First-principles data

When Zn(Ni) in AgNiAl in I4mm, #107 (sublattice concentration 1/9) is calculated with PBEsol (remark: doubtful: it includes the strain energy of another functional's geometry), the substitution energy is 0.51 eV. We ran PBEsol on a (10-10)-oriented surface of CoNi2Al3 in P-3m1, #164 (t_film = 14.0 Å) and found that its mean distance to the nearest neighbour is 2.412 Å, its distance between the film's outermost nuclei is 12.70 Å and its shortest distance between two atoms is 2.306 Å. When a (11-20)-oriented surface of ZnHgTe2 in R3m, #160 (t_film = 11.3 Å) is calculated with r2SCAN+rVV10, the ionization potential is 5.31 eV. When the (11-20) surface of MgZrSb2 in R-3m (8.1 Å film) is calculated with PBE (remark: doubtful), the density of states within about 0.2 eV of the Fermi level is 0.249 states/eV per atom. We ran r2SCAN+rVV10 on Sb(Te) (site 4 of 4) in Cd3HgTe4 in R3m, #160 (sublattice concentration 1/16) (remark: doubtful) and found that its net spin moment of the cell is 0.498 μB and its largest spin moment on one atom is 0.077 μB. We ran r2SCAN+D3(BJ) on a (1 0 0)-oriented surface of CdHgS2 in Pca21, #29 (t_film = 3.6 Å) and found that its calculated smallest direct gap is 1.724 eV. When H(i)^0 in calcite-type iron(III) borate (cell size N_atoms = 40) is calculated with PBE (remark: doubtful), the net spin moment of the cell is 0.114 μB and the largest spin moment on one atom is 3.864 μB. When Ta2TiVSe8 in C2/m, #12 is calculated with vdW-DF-C09, the density of states within about 0.4 eV of the Fermi level is 0.539 states/eV per atom, the spin polarisation near the Fermi level is 32.36 % and the largest spin moment on one atom is 1.665 μB. When zinc-blende tin monocarbide in F-43m, #216 is calculated with PBEsol, the calculated band gap is 0.64 eV. We ran r2SCAN+rVV10 on MnCdV2O7 in C2, #5 and found that its volume is 13.0 Å³/atom. We ran PBE on a neutral Li interstitial in Li in Im-3m (54-atom cell, from the pure elements) (remark: doubtful) and found that its formation energy is 0.55 eV. We ran r2SCAN+rVV10 on a (0 0 1)-oriented surface of zirconium disilicide in Cmcm, #63 (t_film = 7.3 Å) and found that its work function is 4.39 eV. Experimentally, ZrSi2 (Cmcm) has a work function of 3.95 eV. We ran PBE+D3(BJ) on a sheet of CrSiTe3 in R-3 (1 layer) and found that its electron effective mass is 0.59 m_e. When a nanosheet of 3R-indium(II) selenide (2-layer slab) is calculated with HSE06, the calculated band gap is 1.76 eV. When InSe (R3m) is measured, the band gap is 1.62 eV (nanostructure, 4 layers, 300 K, Photoluminescence). We ran r2SCAN on N(O) in KBe2BO3F2 in R32, #155 (sublattice concentration 1/12) and found that its net spin moment of the cell is 1 μB and its largest spin moment on one atom is 0.423 μB. We ran SevenNet-l3i5 (machine-learned potential) on anti-rutile dititanium nitride and found that its formation energy is -1.38 eV/atom. As measured, it has a formation enthalpy of -397.4 kJ/mol (handbook value quoted as experimental).